Computed values

Compound; Space group; Case; observed; Theory; Remark; Result
MnP-type tungsten phosphide; -; -; a = 5.732, b = 3.249, c = 6.225 Å (single crystal, 120 K, single-crystal XRD, on the paper's own axes), density = 12.3 g/cm³ (MnP-type); PBEsol; -; "a-axis lattice constant 5.691 Å; b 3.226 Å; length of lattice vector c 6.220 Å; crystallographic density D_x 12.50 g/cm³; average nearest-neighbour interatomic distance 2.457 Å; shortest nearest-neighbor distance 2.457 Å"
NiHfO3; R-3; -; -; r2SCAN; -; cell volume per atom 11.2 Å^3/atom
Pb6SnGeI16; -; free-standing 2D crystal; -; PBE+D3; doubtful: it includes the strain energy of another functional's geometry; mixing enthalpy ΔH_mix with respect to Pb3SnI8 and Pb3GeI8 in the same 2D structure -0.150 meV/atom
AcOCl (actinium oxychloride); P4/nmm; -; -; r2SCAN+D3(BJ)-ATM; -; "direction-averaged optical dielectric constant 3.770; static refractive index n(0) averaged over directions 1.942; signed birefringence (n_ε − n_ω) -0.036"
Si3C5; P-43m; C-site Ge (Ge(C)) (next to 1 C), 1 of 40 replaced; -; r2SCAN; -; "calculated maximum gap around the Fermi energy 1.107 eV; calculated energy of the lowest unoccupied state relative to the highest occupied state 1.107 eV"
Li3Ga2; R-3m; Al substituting for Ga, 1 in 14; -; PET-OMat-S (machine-learned potential); -; substitution energy E_sub 0.34 eV
Cd2PCl; -; (11-20)-cut slab, thickness: approx. 9 Å, indexing: ordered cell; -; HSE06@PBE; -; calculated electronic band gap 1.67 eV
In2GaAs2Sb; P3m1; (11-20) surface, 8.6 Å film; -; PET-OMat-S (machine-learned potential); -; surface formation energy 0.33 J m-2
TaMoS2Se2; P-6m2; -; -; r2SCAN; -; N(E) within ~0.4 eV of E_F 0.338 states/eV per atom
MgFeF4; Cmmm; -; -; PBEsol; -; cell volume per atom 11.4 Å^3/atom
MgF2; Pa-3; (001) surface, 7.5 Å film; -; PBEsol; -; IP 8.16 eV
Mo4SSe4Te3; Pm; -; -; LDA; doubtful: it includes the strain energy of another functional's geometry; ΔH_f -0.56 eV/atom
(11-20)-oriented In2Ga2PAs3 surface; R3m; d_slab = 10.2 Å; -; PBE; doubtful: it includes the strain energy of another functional's geometry; surface formation energy 0.42 J m-2
LuNiZnIn; F-43m; Zn-site Cu (Cu(Zn)), 1 of 8 replaced; -; PBEsol; -; N(E) within ~0.4 eV of E_F 0.457 states/eV per atom
Ga2AlN3; P63mc; neutral Al monovacancy (V(Al)), supercell size: 48 atoms; -; PBE; doubtful; total spin magnetic moment of the cell 2.995 μB
(11-20)-oriented MgZnO2 surface; P3m1; d_slab = 9.9 Å; -; PBE; -; E_vac − E_CBM 3.67 eV
In3Ga2AsSb4; R3m; (11-20) surface, 4.5 Å film; -; PBE; -; calculated electronic band gap 1.08 eV
SrTiO3 (strontium titanate); P4/mmm; O-site N (N(O)) (site 2 of 2), +1% equibiaxial strain parallel to (001), N doping level 8.33%; -; PBE; -; "total spin magnetic moment of the cell 1 μB; highest spin magnetic moment among all atomic sites 0.376 μB"
MoS2 (molybdenum disulfide); -; free-standing 2D crystal; -; HSE03; -; IP 6.25 eV
ZrO2; C2/m; (100) surface, 6.3 Å film; ZrO2 (amorphous): mean surface energy = 0.7 J/m² (surface enthalpy, derived from experimental data); LDA; doubtful: it includes the strain energy of another functional's geometry; surface formation energy 0.84 J m-2
TiFeSb4; I422; (100) surface, 13.3 Å film; -; WC; -; calculated electronic band gap 0.00 eV
YScInN3; I4mm; -; -; PBEsol; -; elastic-constant Debye temperature T_D 588.1 K
(100)-oriented Ge4Si surface; C2/m; H-terminated 5.8 Å slab; -; HSE06@PBE; -; E_vac − E_CBM 3.05 eV
GeCr2SiSe6; R3; free-standing 2D crystal, 2-layer slab; -; r2SCAN; -; highest spin magnetic moment among all atomic sites 3.207 μB
RbThCuS3; Cmcm; neutral H in an interstitial position (H(i)), supercell size: 36 atoms; -; PBEsol; -; "total spin magnetic moment of the cell 1 μB; highest spin magnetic moment among all atomic sites 0.328 μB"
Sn5Ge; P1; -; -; PBEsol; doubtful; N(E) within ~0.4 eV of E_F 0.118 states/eV per atom
Hf3Cu4Ge2; P-62m; neutral Cu monovacancy (V(Cu)) (9-fold site), 27-atom supercell, elemental reference states; -; LDA; -; energy of formation 1.15 eV
CoAl6; C2/m; -; -; r2SCAN; -; N(E) within ~0.2 eV of E_F 0.417 states/eV per atom
Ti2SnSiO8; I-4m2; -; -; PBEsol; -; cell volume per atom 10.8 Å^3/atom
TaWMo2; Cmm2; -; -; r2SCAN+SOC; -; "N(E) within ~0.2 eV of E_F 0.413 states/eV per atom; Fermi velocity averaged over the Fermi surface 6.864 10⁵ m/s"
Li4Zn2SiGeO8; Pm; -; -; vdW-DF; -; ΔH_f -2.30 eV/atom
Ge2Sn3; C2/m; As substituting for Ge (site 1 of 2), 1 in 12; -; PBEsol; -; N(E) within ~0.4 eV of E_F 0.226 states/eV per atom